Crystal	Symmetry	System	observed	Method	Remark	Result
In6Sb5N	P31m	-	-	MACE-MPA-0 (machine-learned potential)	without LO-TO splitting	highest-frequency Γ mode without LO–TO splitting 393 cm-1
clinocervantite (antimony dioxide)	-	-	-	PBEsol	-	isotropic shear modulus μ (Hill approximation) 63.23 GPa; polycrystalline Young's modulus (Hill) 154.4 GPa; Voigt-Reuss-Hill Poisson ratio ν_VRH 0.221; isotropic aggregate V_P 5.155 km/s; polycrystalline transverse sound velocity 3.084 km/s
strontium dichloride	P42/mnm	-	SrCl2 (Fm-3m): static permittivity = 9.19 (298 K)	PBE	-	static dielectric constant ε_0 6.9
beta-gallium monosulfide	-	-2.25% biaxial strain in the (0001) plane	unstrained GaS (beta polytype, hexagonal, P63/mmc): band gap = 2.53 eV (300 K, photomodulated reflectance)	PBE+D3	-	calculated energy band gap 1.75 eV
CuAu-ordered Ga2PAs	P-4m2	-	-	GFN1-xTB (tight binding)	-	volume per atom 23.2 Å^3/atom
tantalum tetratelluride	P4/mcc	-3.6% biaxial strain in the (001) plane, other dimensions held	-	PBE	without LO-TO splitting	highest-frequency Γ mode without LO–TO splitting 181 cm-1
Na3OCl	Pm-3m	-	volume = 18.18 Å³/atom (diffraction)	PBE	-	volume per atom 19.0 Å^3/atom
indium gallium aluminum arsenide (InGa3Al2As6)	P3m1	-	-	r2SCAN	-	a-axis length 4.046 Å; unit cell dimension c 20.06 Å; ρ 4.832 g/cm³; nearest-neighbor distance averaged over all atoms 2.472 Å; shortest center-to-vertex distance in the In coordination polyhedron 2.563 Å; distance from indium to the furthest atom in its first coordination sphere 2.637 Å
FeGa13 intermetallic	C2/m	-	-	PET-OMat-S (machine-learned potential)	-	enthalpy of formation 0.04 eV per atom
vanadium tin titanium selenide (VSnTiSe6)	P3m1	-	-	LDA	-	electronic DOS in a window of about ±0.2 eV centered on the Fermi energy 0.403 states/eV per atom; electron spin polarization in an energy window around E_F 42.85 %; highest spin magnetic moment among all atomic sites 1.131 Bohr magnetons
ordered Hf0.75Ti0.25B	Cmmm	at 3 GPa	-	optB86b-vdW	-	calculated energy band gap 0.00 eV
BaCaZr2O6	Pmm2	-	-	SevenNet-l3i5 (machine-learned potential)	-	enthalpy of formation -3.18 eV per atom
strontium hafnium iron oxide (Sr2HfFeO6)	Fm-3m	-	-	SevenNet-l3i5 (machine-learned potential)	-	elastic modulus C11 100.5 GPa; elastic modulus C12 117.6 GPa; elastic modulus C44 69.20 GPa
GeSi3O8	C2	-0.5% uniaxial strain along [010]	-	PBEsol	doubtful	hole effective mass (harmonic mean over directions) 2.342 m0
potassium rubidium tin oxide (KRbSn2O3)	R-3m	-	-	LDA	-	enthalpy of formation -1.69 eV per atom
Fe2PdNi intermetallic	Pmm2	-	-	EAM (force field)	-	lowest ω_opt(Γ) (< 0 if imaginary) 96.42 cm-1
Sn4ZrS8Se2	P3m1	-	-	PBE+D3(BJ)	-	volume per atom 23.0 Å^3/atom
AgNiAsCl	R3m	-	-	LDA (VWN)	-	electronic DOS in a window of about ±0.2 eV centered on the Fermi energy 0.653 states/eV per atom; ⟨v_F⟩ 2.894 10⁵ m/s
ordered Hf0.5Ti0.5O2	I-4m2	-2% biaxial strain in the (100) plane	-	PBE	-	strain energy 10.72 meV atom⁻¹; mean in-plane stress σ_∥ (positive = tensile) -6.753 GPa
ordered InTe0.25Se0.25S0.5	P3m1	-	-	PBE+D3(BJ)	-	a-axis length 4.022 Å; unit cell dimension c 32.81 Å; ρ 5.274 g/cm³; nearest-neighbor distance averaged over all atoms 2.642 Å
TiCu intermetallic	P-6m2	-	-	PET-OMat-S (machine-learned potential)	-	elastic modulus C11 102.4 GPa; elastic modulus C12 151.8 GPa; elastic modulus C13 95.95 GPa; elastic modulus C33 199.7 GPa; elastic modulus C44 23.30 GPa
lithium manganese silicide (Li3Mn2Si)	Fd-3m	-	-	PBE	-	a-axis length 11.45 Å
MnP-type rhodium monogermanide	-	-	volume = 15.01 Å³/atom (diffraction)	r2SCAN	-	volume per atom 15.1 Å^3/atom
ordered Cd0.5Zn0.5Se	P-4m2	on the lattice of CdZnS2	unstrained Cd0.5Zn0.5Se (alloy, F-43m): band gap = 2.1 eV (experimental value quoted from Adachi's 2009 compilation)	optB88-vdW	-	calculated lowest direct bandgap 1.045 eV